Calculated properties

Q: What does DFT-r2SCAN give for C40 chromium disilicide (space group #180)?
A: The largest eigenvalue of κ_lat (r2SCAN, phonon BTE, T = 300 K) is 34.37 W m-1 K-1.

Task: estimate the DFT-r2SCAN result for tungsten trioxide (WO₃) (space group #41) (temperature: 300).
Answer: largest eigenvalue of κ_lat (r2SCAN, phonon BTE, T = 300 K) 8.16 W m-1 K-1, average LTC at 300 K excluding isotope scattering, from r2SCAN Boltzmann transport calculations 4.52 W m-1 K-1, relative weight of four-phonon processes in the scattering of heat-conducting phonons at 300 K (r2SCAN Boltzmann transport) 6.8 %, phonon mean free path at 50% cumulative lattice thermal conductivity at 300 K (BTE, r2SCAN) 19.4 nm, lattice thermal conductivity κa at 300 K from r2SCAN BTE calculations 8.16 W m-1 K-1 and κL along b at 300 K (r2SCAN, phonon BTE) 2.41 W m-1 K-1

Task: estimate the DFT-r2SCAN result for Al1 B2 O6 Y1 (space group #148) (temperature: 300).
Answer: largest eigenvalue of κ_lat (r2SCAN, phonon BTE, T = 300 K) 12.51 W m-1 K-1, average LTC at 300 K excluding isotope scattering, from r2SCAN Boltzmann transport calculations 11.71 W m-1 K-1, relative weight of four-phonon processes in the scattering of heat-conducting phonons at 300 K (r2SCAN Boltzmann transport) 3.7 %, phonon mean free path at 50% cumulative lattice thermal conductivity at 300 K (BTE, r2SCAN) 48.9 nm, lattice thermal conductivity κa at 300 K from r2SCAN BTE calculations 12.51 W m-1 K-1 and κL along b at 300 K (r2SCAN, phonon BTE) 12.51 W m-1 K-1

Task: estimate the DFT-r2SCAN result for O8 Sn3 Zr1 (space group #31).
Answer: largest eigenvalue of κ_lat (r2SCAN, phonon BTE, T = 300 K) 33.88 W m-1 K-1 and r2SCAN lattice thermal conductivity to linear CTE ratio κL/α at 300 K 7.63 MW/m

Q: What does DFT-r2SCAN give for stishovite (silica) (space group #136) (temperature: 300)?
A: The largest eigenvalue of κ_lat (r2SCAN, phonon BTE, T = 300 K) is 119.31 W m-1 K-1, the average LTC at 300 K excluding isotope scattering, from r2SCAN Boltzmann transport calculations is 85.66 W m-1 K-1, the relative weight of four-phonon processes in the scattering of heat-conducting phonons at 300 K (r2SCAN Boltzmann transport) is 2.2 %, the phonon mean free path at 50% cumulative lattice thermal conductivity at 300 K (BTE, r2SCAN) is 48.9 nm, the lattice thermal conductivity κa at 300 K from r2SCAN BTE calculations is 66.09 W m-1 K-1 and the κL along b at 300 K (r2SCAN, phonon BTE) is 66.09 W m-1 K-1.
Experimentally, it has a thermal conductivity of 80 W/(m K) (single crystal, 295 K, time-domain thermoreflectance).

Task: estimate the r2SCAN+rVV10 result for ordered InAs₀.₂₅P₀.₇₅ (space group #121) (temperature: 300).
Answer: largest eigenvalue of κ_lat (r2SCAN, phonon BTE, T = 300 K) 40.27 W m-1 K-1, average LTC at 300 K excluding isotope scattering, from r2SCAN Boltzmann transport calculations 40.10 W m-1 K-1, relative weight of four-phonon processes in the scattering of heat-conducting phonons at 300 K (r2SCAN Boltzmann transport) 28.1 %, phonon mean free path at 50% cumulative lattice thermal conductivity at 300 K (BTE, r2SCAN) 829.5 nm, lattice thermal conductivity κa at 300 K from r2SCAN BTE calculations 40.27 W m-1 K-1 and κL along b at 300 K (r2SCAN, phonon BTE) 40.27 W m-1 K-1

Task: estimate the DFT-r2SCAN result for Ag1 Al1 Ge1 Se4 (space group #82) (temperature: 300).
Answer: largest eigenvalue of κ_lat (r2SCAN, phonon BTE, T = 300 K) 2.13 W m-1 K-1, average LTC at 300 K excluding isotope scattering, from r2SCAN Boltzmann transport calculations 2.14 W m-1 K-1, relative weight of four-phonon processes in the scattering of heat-conducting phonons at 300 K (r2SCAN Boltzmann transport) 14.9 %, phonon mean free path at 50% cumulative lattice thermal conductivity at 300 K (BTE, r2SCAN) 67.7 nm, lattice thermal conductivity κa at 300 K from r2SCAN BTE calculations 2.13 W m-1 K-1 and κL along b at 300 K (r2SCAN, phonon BTE) 2.13 W m-1 K-1

Q: What does DFT-r2SCAN give for CdZnSb3As (space group P21/c)?
A: The largest eigenvalue of κ_lat (r2SCAN, phonon BTE, T = 300 K) is 5.15 W m-1 K-1.